compound	space group	case	observed	theory	result
RuSiZr	F-43m	-	-	r2SCAN meta-GGA	average DOS within approximately ±0.2 eV of the Fermi level 1.382 states/eV per atom; average vF 2.960 10⁵ m/s; directionally averaged bare plasma frequency 4.700 eV; product of resistivity and electron mean free path, averaged over directions 7.922 10⁻¹⁶ Ω m²
B1 SeSr	-	-	band gap = 3.81 eV (NaCl type, single crystal, 2 K, indirect, X conduction band to Gamma valence band)	GW (G₀W₀@PBE)	theoretical VBM–CBM gap 3.46 eV
iron pyrite (FeS2)	-	at p = 15 GPa	FeS2 (Pa-3) at ambient pressure: bulk modulus = 141.2 GPa (X-ray diffraction in diamond-anvil cells)	DFT (PBEsol)	incompressibility 251 GPa
IK	Fm-3m	at p = 1 GPa	IK (Fm-3m) at ambient pressure: shear modulus = 5.96 GPa, Young's modulus = 14 GPa, C44 = 3.7 GPa (295 K); IK (NaCl type, Fm-3m) at ambient pressure: C12 = 4.36 GPa (single crystal, 298 K, adiabatic); IK (cubic, Fm-3m) at ambient pressure: C11 = 27.4 GPa (single crystal, 298 K)	DFT (PBEsol)	arithmetic mean of the Voigt and Reuss shear moduli 6.95 GPa; Young's modulus (Voigt–Reuss–Hill average) 18.34 GPa; elastic modulus C11 41.98 GPa; elastic modulus C12 4.49 GPa; elastic modulus C44 3.04 GPa
β-ClNZr	-	at p = 3 GPa	ClNZr (R-3m) at ambient pressure: smallest direct gap = 3.4 eV (at an unstated temperature, by optical absorption)	PBE+D2	theoretical direct gap Eg,dir 2.186 eV
NaZnGe	P4/nmm	-	-	PET-OMat-S (machine-learned potential)	arithmetic mean of the Voigt and Reuss shear moduli 19.88 GPa; Young's modulus (Voigt–Reuss–Hill average) 49.82 GPa; elastic modulus C11 63.93 GPa; elastic modulus C12 9.22 GPa; elastic modulus C13 25.45 GPa; elastic modulus C33 55.28 GPa
wurtzite MgSe	P63mc	at p = 6 GPa	MgSe (zinc blende, F-43m) at ambient pressure: band gap = 4.05 eV (300 K)	HSE06@PBE	theoretical direct gap Eg,dir 3.996 eV
Cu	-	-	shear modulus = 44 GPa (approximate value), Young's modulus = 125 GPa (fcc), C11 = 169.1 GPa (295 K, reviewed average of published adiabatic measurements), C12 = 123 GPa (fcc, single crystal, 298 K), C44 = 75.4 GPa (at room temperature, by averaging published measurements, on single crystals)	DFT (PBEsol)	average DOS within approximately ±0.4 eV of the Fermi level 0.326 states/eV per atom; arithmetic mean of the Voigt and Reuss shear moduli 59.13 GPa; Young's modulus (Voigt–Reuss–Hill average) 158.5 GPa; elastic modulus C11 205.6 GPa; elastic modulus C12 145.2 GPa; elastic modulus C44 92.49 GPa
STeZn2	R3m	(0001)-plane biaxial strain: +1.5%	unstrained ZnS0.5Te0.5 (alloy): band gap = 2.36 eV	PBE+D3(BJ)	theoretical VBM–CBM gap 0.41 eV
B2 BrCs	-	-	band gap = 7.3 eV (CsCl type, mostly low-temperature values)	AM05	theoretical VBM–CBM gap 4.45 eV
Cl3CsSr	Pm-3m	fixed CsCdCl3 cell	-	PBEsol+D3	me* 0.52 m_0
AgAl2Cu	Pmm2	-	-	DFT (PBE)	average DOS within approximately ±0.2 eV of the Fermi level 0.244 states/eV per atom; average vF 8.582 10⁵ m/s
Heusler Cu2InTi	Fm-3m	-	-	WC	average DOS within approximately ±0.2 eV of the Fermi level 0.473 states/eV per atom; average vF 4.538 10⁵ m/s
InP3	R-3m	-	volume = 19.79 Å³/atom (diffraction)	r2SCAN meta-GGA	volume per atom 20.4 Å^3/atom
rutile F2Mg	P42/mnm	+2% uniaxial deformation along [001]	-	PBEsol+D3	me* 0.52 m_0
MgZnO2	P-4m2	-	Mg0.5Zn0.5O (alloy): band gap = 4.5 eV (film)	HSEsol	theoretical VBM–CBM gap 3.57 eV